Simulation summary

crystal	symmetry	system	functional	remark	result	observed
MoPF	P-6m2	-	MS2	-	net spin moment 0.00 Bohr magnetons per atom	-
Ir<sub>3</sub>Ge<sub>7</sub>	Im-3m	-	r²SCAN	-	cell parameter a 8.708 angstrom; mass per unit volume 10.91 g/cm^3; average nearest-neighbor distance 2.538 angstrom; shortest Ge–X distance (X in the first shell) 2.494 angstrom; distance from Ge to its farthest first-shell neighbor 2.587 angstrom	a = 8.752 Å (Ir3Sn7 type)
GaAl3As4	Amm2	-	GGA-PBEsol	-	frequency of the lowest Γ-point optical mode (negative values denote imaginary frequencies) 62.07 1/cm	-
Heusler Co<sub>2</sub>MnSi	-	+4.5% [110]/[001] shear strain	GGA-PBEsol	-	average nearest-neighbor distance 2.352 angstrom; shortest Si–X distance (X in the first shell) 2.347 angstrom; distance from Si to its farthest first-shell neighbor 2.468 angstrom	-
HfNi<sub>2</sub>Si<sub>2</sub>	I4/mmm	+2% [001] uniaxial strain, lateral dimensions fixed	GGA-PBEsol	-	electronic density of states near the Fermi level (within about 0.2 eV) 0.554 states/eV per atom; E<sub>strain</sub> 4.538 meV atom⁻¹; tension-positive uniaxial stress 5.554 GPa	-
SnTiN<sub>2</sub>Cl<sub>2</sub>	Pmm2	-	DFT-LDA	-	volume per atom 17.2 Å^3/atom	-
SnSiC<sub>2</sub>	P-4m2	-	DFT-LDA	-	heat of formation 0.34 eV atom⁻¹	-
NiFe<sub>2</sub>	C2/m	-	PET-OMat-S (machine-learned potential)	doubtful: it relaxed to a cell whose proportions differ from the given one's by over 8%	heat of formation 0.03 eV atom⁻¹	-
RuNbN<sub>2</sub>	P4/mmm	-	revTPSS	-	calculated bandgap energy 0.00 eV	-
PbZnTe<sub>2</sub>	P3m1	-	SevenNet-l3i5 (machine-learned potential)	-	volume per atom 37.0 Å^3/atom	-
CdHgCl4	P-4m2	-	r²SCAN+D3(BJ)	doubtful: it includes the strain energy of another functional's geometry	heat of formation -1.06 eV atom⁻¹	-
Bi2Se	P-3m1	+3.6% uniaxial strain along [11-20]	PBE+D3(BJ)	-	mean lateral strain ε<sub>lat</sub> -1.294 %	-
cubic BTO	-	(001)-plane biaxial strain: +3%	MACE-MPA-0 (machine-learned potential)	-	volume per atom 13.6 Å^3/atom	unstrained BaTiO3 (Pm-3m): volume = 12.86 Å³/atom (diffraction)
lead(II) telluride	Cmcm	-	DFT-LDA	-	volume per atom 31.6 Å^3/atom	PbTe (Fm-3m): volume = 29.18 Å³/atom (diffraction)
Sr2ZrTiO6	P4/mmm	-	MS2	doubtful: it includes the strain energy of another functional's geometry	heat of formation -3.39 eV atom⁻¹	-
CuAl<sub>3</sub>	Pm-3m	-	GGA-PBEsol	without LO-TO splitting	highest-frequency Γ mode without LO–TO splitting 339 1/cm	-